DFT results

In experiments on unstrained Ag2ZnSiS4 (Pc), the optical gap is 3.28 eV. kesterite Ag2ZnSiS4 (uniaxial [110] strain of +1.6%, laterally clamped) was studied in HISS, where its calculated direct gap E_g,dir equals 3.554 eV, its total energy per atom referenced to zero strain equals 1.729 meV per atom and its uniaxial stress σ (positive in tension) equals 1.625 GPa.

Within DFT-PBEsol, gallium vanadate (space group Cmcm, #63) is found to have a hole conductivity effective mass (directional harmonic mean) of 1.757 mₑ, a G_H of 58.71 GPa, a VRH Young's modulus of 148.1 GPa, a ν (Hill average) of 0.262, a polycrystalline longitudinal elastic wave velocity v_l of 6.396 km s⁻¹ and a polycrystalline shear wave velocity of 3.634 km s⁻¹.

GaAlPSb (space group P3m1, #156) was studied in DFT (LDA) (remark: doubtful: the gap is so narrow that the bands may be inverted), where its conduction-band effective mass equals 0.19 mₑ.

Within DFT-HSE06, YTa2Rh3 (space group P4/mmm, #123) is found to have a bulk elastic modulus of 158 GPa.

Within DD-r²SCANH+SOC, Ti2ZrNi4Sb4 (space group I-42m, #121) (+4.5% shear deformation between [100] and [001]) is found to have a calculated direct gap E_g,dir of 1.251 eV.

ordered BCl1.5I1.5 (space group Pm, #6) was studied in r²SCAN+D3(BJ), where its conduction-band effective mass equals 2.91 mₑ.

Within optB88-vdW, Sc4CS2 (space group Cmmm, #65) (in the Y4CS2 lattice) is found to have a density of states within about 0.2 eV of the Fermi energy of 0.826 states/eV per atom.

Within DFT-PBEsol, NaScSe2 (space group R-3m, #166) (remark: without LO-TO splitting) is found to have a highest Γ-point phonon frequency of 283 1/cm.

Within DFT-r2SCAN, SrMg5As4 (space group P-3m1) (on the lattice of SrMg5P4) is found to have an average nearest-neighbor distance of 2.650 Å and a mean radius of the first coordination shell around the arsenic site of 2.666 Å.

Within r²SCAN+SOC, FeCoNi2 (space group P4/mmm) (+2% biaxial strain in the (001) plane, other dimensions held) is found to have a density of states within about 0.2 eV of the Fermi energy of 0.604 states/eV per atom, a largest on-site spin moment of 3.057 Bohr magnetons and a maximum absolute site-resolved orbital moment m_orb of 0.073 Bohr magnetons.

Ag2CdSiSSe3 (space group Cm) (+1% biaxial strain in the (001) plane) was studied in DFT-HSE06, where its longest Ag–neighbour distance in the first coordination sphere equals 2.667 Å and its perpendicular strain ε_⊥ along the (001) normal equals -1.314 %.

Within MACE-MPA-0 (machine-learned potential), Mg2Hf2AsP3 (space group Pm) (at 1.5 GPa) (remark: without LO-TO splitting) is found to have a highest Γ-point phonon frequency of 311 1/cm.

TiTaN (space group P4/nmm, #129) was studied in DFT-HSE06, where its density of states within about 0.2 eV of the Fermi energy equals 0.308 states/eV per atom.

Within rVV10, Co4Al3Ge (space group Pmmm, #47) is found to have a density of states within about 0.4 eV of the Fermi energy of 0.495 states/eV per atom, a spin polarization ratio near the Fermi energy of 32.93 % and a largest on-site spin moment of 0.479 Bohr magnetons.

Within r²SCAN+rVV10, monoclinic Cu2SiS3 is found to have an average volume per atom of 17.2 Å^3/atom.

In the lab, PtTe (R-3m) shows a highest zone-centre phonon of 185.1 cm⁻¹ (film, Raman). Within DFT-HSE06, PtTe (space group R3m, #160) (remark: without LO-TO splitting) is found to have a highest Γ-point phonon frequency of 197 1/cm.